Computed values

At the MS2 level, Mn2Ni4AuSi (space group R-3m) shows a magnetic moment of 1.1 μB per atom.
In experiments on Cs2AgInCl6 (cubic double perovskite (elpasolite), Fm-3m) at ambient pressure, a = 10.47 Å (300 K, powder XRD). According to DFT-PBE, Cs2AgInCl6 double perovskite (external pressure of 1.5 GPa) has a length of lattice vector a of 10.47 Å, a density of 4.056 g/cm3, an average nearest-neighbor distance of 2.791 Å, a d_min(Cl–first shell) of 2.545 Å, a longest center-to-vertex distance in the Cl coordination polyhedron of 2.691 Å and a relative volume change of -5.036 %.
At the DFT-r2SCAN level, AgCrSnO4 (space group Imma) shows a maximum local spin moment of 2.930 μB.
According to DFT-PBEsol, YScAl2N4 (space group C2) has a formation energy of -1.5 eV/atom.
At the DFT-PBEsol level, HgSiBi2 (space group P3m1) shows a volume of 34 Å³ per atom.
At the DFT-PBEsol level, SmBCO (Ba2SmCu3O7) shows a magnetic moment of 0.3 μB per atom.
At the RPBE level, PtPdNi2Si4 (space group Pm) (under biaxial strain of -3.6% in the (010) plane) shows a volume of 14 Å³ per atom.
At the DFT-PBEsol level, SnGeSi2O8 (space group Immm) (uniaxial strain ε = -2% along [100]) shows an orientationally averaged effective hole mass (harmonic average) of 1.323 m0, an E(ε) − E(0) of 5.452 meV/atom and a uniaxial tensile stress (negative in compression) of -9.272 GPa.
At the DFT-r2SCAN level, ScInAl2N4 (space group P3m1) (at 4.5 GPa) shows a wavenumber of the lowest-lying optical phonon at the Brillouin zone centre (negative if imaginary) of 73.56 cm-1, an average high-frequency dielectric constant of 5.378 and a direction-averaged n(0) of 2.319.
According to SevenNet-0 (machine-learned potential), ZrSnGe2O8 (space group Cmmm) has a formation energy of -2.0 eV/atom.
At the revTPSS level, NbAl2 (space group Fm-3m) (remark: doubtful) shows a mean Fermi velocity ⟨v_F⟩ of 3.829 10⁵ m/s.
At the DFT-PBEsol level, a free-standing 2D crystal of BiSbSe2Te (both in-plane lattice constants changed by -2%) (remark: without LO-TO splitting) shows a highest optical phonon frequency at Γ of 199 cm-1.
At the DFT-PBEsol level, Mn2Ni4ZnSi (space group R-3m) (with the lattice vectors of Mn2Ni4HgSi) shows an average nearest-neighbor distance of 2.465 Å and an average distance from the Zn site to its 14 nearest neighbors of 2.694 Å.
According to GW (G0W0@PBEsol), NaLiNb2O6 (space group R3) has a calculated band gap of 5.9 eV.
According to vdW-DF-cx, AgAuF4 (space group I4/mcm) (under biaxial strain of +2% in the (001) plane) has an E(ε) − E(0) of 1.667 meV/atom and a ⟨σ_∥⟩ (tension positive) of 0.941 GPa.
According to DFT-r2SCAN, RuV4TaO12 (space group Cmmm) (remark: doubtful) has a magnetic moment of 0.2 μB per atom.